First-principles data

Formula; Symmetry; System; Theory; Remark; Result; experimental value
zincite (ZnO); -; -; PBE+D3; -; "elastic tensor component C11 193.7 GPa; elastic tensor component C13 120.8 GPa"; C11 = 210 GPa (single crystal), C13 = 106.1 GPa (300 K)
CsCl-type NiAl; -; -; PBE+SOC; -; average volume per atom 12.1 Å3/atom; volume = 11.96 Å³/atom (diffraction)
Au2 Cu1 Sn3; C2/m, monoclinic; (001) biaxial strain, ε = +0.5%; DFT (LDA); -; density of states N(E) averaged over approximately E_F ± 0.4 eV 0.388 states/eV per atom; -
NiIn2S4; Fd-3m; -1.5% uniaxial strain along [111]; DFT-PBEsol; -; average volume per atom 19.8 Å3/atom; -
Cu1 Mg3 O6 Zn2; P3m1, trigonal; -; DFT-PBEsol; -; magnetic moment 0.04 Bohr magnetons per atom; -
wurtzite InSb; P63mc; -; SevenNet-0 (machine-learned potential); -; average volume per atom 36.6 Å3/atom; InSb (F-43m): volume = 33.85 Å³/atom (diffraction)
Ga1 In2 O6 Sc1; P6̄m2, hexagonal; -; DFT-r2SCAN; -; lowest q = 0 optical phonon frequency ν_opt (minus sign if imaginary) 80.46 cm⁻¹; -
Hf1 O8 Ti2 Zr1; Cmm2, orthorhombic; [100] axis strained uniaxially by +1%; MS2; -; theoretical lowest direct band-gap energy E_dir 2.781 eV; -
B2 Co1 Cu1 Er1; I4̄m2, tetragonal; -; MACE-MPA-0 (machine-learned potential); -; heat of formation -0.35 eV per atom; -
Al2 As2 Ga1 P1; P3m1, trigonal; (0001) biaxial strain, ε = -1%; PET-OMat-S (machine-learned potential); -; average volume per atom 22.3 Å3/atom; -
rhombohedral LaAlO₃; -; -; HSE06@PBE; -; theoretical band gap E_g 5.95 eV; band gap = 5.6 eV (single crystal, optical measurement)
high quartz (SiO₂); -; -; DFT-r2SCAN; -; effective mass of electrons 0.52 m_e; SiO2 (amorphous): electron mass = 0.5 m_e (film, tunnelling effective mass, thermally grown thin oxide, Fowler-Nordheim tunnelling)
Al1 Cu1 O6 Ti2; R3, rhombohedral; -; WC; doubtful; effective mass of electrons 3.05 m_e; -
Ba4 O12 Sn1 Zr3; P4/mmm, tetragonal; (001) biaxial strain, ε = +1%; MACE-MPA-0 (machine-learned potential); -; "strain energy E_s 2.773 meV atom⁻¹; avg. in-plane stress (+ = tension) 2.847 GPa"; -
Co1 Cu4 Ni2 Pt1; P4/mmm, tetragonal; -; MACE-MPA-0 (machine-learned potential); -; "Voigt–Reuss–Hill shear modulus 64.74 GPa; Hill-averaged Young's modulus 171.6 GPa; elastic tensor component C11 205.8 GPa; elastic tensor component C12 148.5 GPa; elastic tensor component C13 137.4 GPa; elastic tensor component C33 214.6 GPa"; -
C5 N1 Ti6; P3̄m1, trigonal; -; PW91; doubtful: it includes the strain energy of another functional's geometry; heat of formation -1.08 eV per atom; -